Task: estimate the r2SCAN result for NiAs-type AsMn.
Answer: elastic constant C11 126 GPa, elastic constant C12 57.7 GPa, elastic constant C13 38.5 GPa, elastic constant C33 113 GPa and elastic constant C44 59.0 GPa
In experiments on it, the C11 is 49.8 GPa (single crystal, inverted from compliances measured by Dörfler and Bärner), the C12 is 12.7 GPa (single crystal, inverted from compliances measured by Dörfler and Bärner), the C13 is 14 GPa (single crystal, inverted from compliances measured by Dörfler and Bärner), the C33 is 119 GPa (single crystal, inverted from compliances measured by Dörfler and Bärner) and the C44 is 37 GPa (single crystal, inverted from compliances measured by Dörfler and Bärner).

Task: estimate the r2SCAN + spin-orbit coupling result for orthorhombic Br₃CsPb.
Answer: VB spin splitting 0.00 meV, α (VB spin splitting) 0.00 eV Å, SOC-induced conduction-band spin splitting 0.00 meV and SOC-induced spin-splitting parameter α (conduction band) 0.00 eV Å

Q: What does r2SCAN give for triclinic Ca₁₃Pd₂ (P-1)?
A: The incompressibility is 19 GPa.

Task: estimate the r2SCAN+U shifted to the HSE06 gap result for orthorhombic Fe₃NaO₅ (Pnnm).
Answer: refractive index n (λ → ∞) 2.18, electronic dielectric constant 4.76, real part of the complex refractive index at 589 nm 2.31, long-wavelength birefringence 0.113, refractive-index anisotropy at 589 nm 0.146 and direct absorption onset at α = 1 μm⁻¹ 2.86 eV

Q: What does r2SCAN give for orthorhombic FeV₂W (Pmma)?
A: The on-site magnetic moment m_W is 0.23 μ_B and the on-site magnetic moment m_Fe is 2.35 μ_B.

Q: What does r2SCAN+rVV10 give for NH4CH2NS2 (Cc)?
A: The VB1–VB2 splitting is 0.00 eV.

Task: estimate the r2SCAN result for orthorhombic AuLa₆Zn₅ (Immm).
Answer: free-carrier plasma frequency 3.23 eV, RMS Fermi velocity 3.25 ×10⁵ m/s, ρλ 18.2 ×10⁻¹⁶ Ω m², smallest principal plasma frequency 2.84 eV, largest principal value of ω_p 3.49 eV and product of resistivity and electron mean free path along the most favourable axis 16.1 ×10⁻¹⁶ Ω m²

Task: estimate the r2SCAN result for monoclinic Cr₂FeSe₄ (C2/m).
Answer: electron effective mass for density of states calculations 12 m_e, electron effective density of states (Nc) at 300 K 1e+21 cm^-3, gap to the next-higher conduction band in the same spin channel 0.00 eV, m_h 1.4 m_e, density-of-states mass m_d* for holes 3.4 m_e and effective valence band density of states (300 K) 1.6e+20 cm^-3